- tetragonal MnFe₃ in P4/mmm: hybrid DFT (HSE06) theoretical energy band gap 0.00 eV
- cubic LuV₄Cu₃O₁₂ in Im3̄: PET-OMat-S (machine-learned potential) VRH shear modulus G 88.27 GPa, E_Hill 232.0 GPa, C11 346.5 GPa, C12 138.7 GPa, C44 79.15 GPa, ν (Hill average) 0.314
- monoclinic Mn₂Hf₃Si₄ in C2/m, +1.5% biaxial strain in the (001) plane: DFT (PBEsol) near-Fermi-level density of states (DOS, window half-width ≈ 0.2 eV) 0.568 states/eV per atom, E_strained − E_unstrained 7.190 meV/atom, average in-plane stress (tensile positive) 5.030 GPa
- MgZrO3 in R-3c: hybrid DFT (HSE06) V/N 12.0 A^3/atom
- tetragonal PbPtO₄ in I4₁md: MACE-MPA-0 (machine-learned potential) formation energy from the elements -0.78 eV atom⁻¹
- monoclinic Mg₃Al₂SiO₈ in Cm, -0.5% biaxial strain in the (010) plane: DFT (PBEsol) (remark: doubtful) hole conductivity effective mass (directional harmonic mean) 3.699 mₑ
- monoclinic Pb₃STeSe in C2/m, +1.2% biaxial strain in the (100) plane: hybrid DFT (HSE06) electron effective mass m* 0.15 mₑ
- Ba2GeO4 in Ama2: DFT (r2SCAN) theoretical density 5.436 g cm⁻³, mean nearest-neighbour distance 1.995 Å, cell length a 8.200 Å, lattice parameter b 10.07 Å, c 6.089 Å; vs measured: Ba2GeO4 (orthorhombic, Pnma): density 5.71 g/cm³
- monoclinic Al₇N₂P₂As₃ in Cm, on the lattice of Ga7N2P2As3: DFT (PBEsol) hole conductivity effective mass (directional harmonic mean) 0.403 mₑ
- antiperovskite Sc₃InN in Pm3̄m, +1.5% uniaxial strain along [001], other dimensions held: AM05 reflectance at 589 nm 53.37 %, n at 589 nm 4.142, k (589 nm) 3.015, n at 193 nm 1.006, k (193 nm) 2.016
- Ni in Fm-3m, -0.75% uniaxial strain along [111]: OFR2 near-Fermi-level density of states (DOS, window half-width ≈ 0.2 eV) 1.473 states/eV per atom, average v_F 3.046 10⁵ m/s, spin polarization around the Fermi energy -78.28 %, maximum site-projected spin moment 0.675 μ_B, E_strained − E_unstrained 0.634 meV/atom, uniaxial normal stress (compression negative) -2.747 GPa; vs measured: unstrained Ni (fcc, Fm-3m): ordered moment 0.6 μB (for Ni, 0 K, neutron diffraction)
- orthorhombic C₅H₅BrClN in Pca2₁, at 0.5 GPa: HSE06+D3(BJ) V/N 12.0 A^3/atom; vs measured: C5H5BrClN (Pca21) at ambient pressure: volume 12.89 Å³/atom (297 K, diffraction)
- Ta5Ag3 in C2/m, on the lattice of Mo5Ag3: DFT (PBEsol) near-Fermi-level density of states (DOS, window half-width ≈ 0.2 eV) 0.756 states/eV per atom
- rhombohedral LiNi₂IO₆ in R3: hybrid DFT (HSE06) theoretical energy band gap 3.82 eV
- tetragonal HgIrLi₂ in I4/mmm: hybrid DFT (HSE06) theoretical energy band gap 0.00 eV
- tetragonal Cs₂SiCl₅Br in I4mm: DFT (r2SCAN) hole conductivity effective mass (directional harmonic mean) 1.642 mₑ, VRH shear modulus G 6.57 GPa, E_Hill 16.71 GPa, C11 22.87 GPa, C12 6.21 GPa
- triclinic Ga₂TeSe₂ in P1, +2.4% biaxial strain in the (001) plane, other dimensions held: DFT (PBEsol) electron effective mass m* 0.14 mₑ
- TiPt2S5Se in Cm, -0.75% uniaxial strain along [100]: PET-OMat-S+D3(BJ) (machine-learned potential) V/N 18.3 A^3/atom
- tetragonal NaMnBi in P4/nmm: hybrid DFT (HSE06) (remark: doubtful: it includes the strain energy of another functional's geometry) formation energy from the elements -0.28 eV atom⁻¹
- hexagonal EuMg₅ in P6/mmm: DFT (r2SCAN) V/N 26.7 A^3/atom; vs measured: EuMg5 (P63/mmc): volume 28.07 Å³/atom (diffraction)
- trigonal SnTaMoS₆ in P3m1, at 3 GPa: hybrid DFT (HSE06) near-Fermi-level density of states (DOS, window half-width ≈ 0.2 eV) 0.207 states/eV per atom
- cubic AuPF₆ in Fm3̄m: DFT (PBEsol) formation energy from the elements -1.94 eV atom⁻¹
- trigonal Sr₂MnZnO₂SeS in P3m1: PBEsol+DMFT largest long-lived d-shell local moment in the paramagnetic state 4.791 μ_B, maximum equal-time d-shell moment 4.813 μ_B
- VNiSi in Pnma, +2.25% shear strain between [001] and [100]: DFT (r2SCAN) mean nearest-neighbour distance 2.329 Å, shortest center-to-vertex distance in the V coordination polyhedron 2.494 Å, maximum first-shell V–neighbour separation r_max 3.262 Å
- monoclinic Nb₂Mo₃Se₁₀ in Cm, -1.2% biaxial strain in the (001) plane: optB88-vdW near-Fermi-level density of states (DOS, window half-width ≈ 0.4 eV) 0.318 states/eV per atom
- tetragonal Ta₅Mo₃ in P4/mmm: r2SCAN+rVV10 theoretical energy band gap 0.00 eV
- hexagonal MnNi₆Zn in P6̄m2, -2.4% uniaxial strain along [1-100]: OFR2 magnetic moment 0.78 μB/atom
- monoclinic Ca₃MgZn₂N₂As₂ in Pm: DFT (r2SCAN) E_onset (α = 10 μm⁻¹) 2.438 eV, reflectance at 589 nm 30.63 %, n at 589 nm 3.473, k (589 nm) 0.136, n at 193 nm 1.632, k (193 nm) 1.757
- cubic Rb₂LiAsF₆ in Fm3̄m, -2.4% uniaxial strain along [001]: r2SCAN+D3(BJ) E_strained − E_unstrained 1.802 meV/atom, uniaxial normal stress (compression negative) -1.364 GPa
- rhombohedral Mg₂AlVO₆ in R3: DFT (PBEsol) theoretical density 3.844 g cm⁻³, mean nearest-neighbour distance 1.856 Å, cell length a 4.936 Å, c 13.66 Å, mean distance between the aluminum site and the 3 closest atoms 1.834 Å
- orthorhombic RbAg₃F₆ in Cmmm, on the lattice of KAg3F6: DFT (r2SCAN) theoretical energy band gap 0.00 eV
- KBrF6 in R-3m: PET-MAD-S 1.6 (machine-learned potential) V/N 14.9 A^3/atom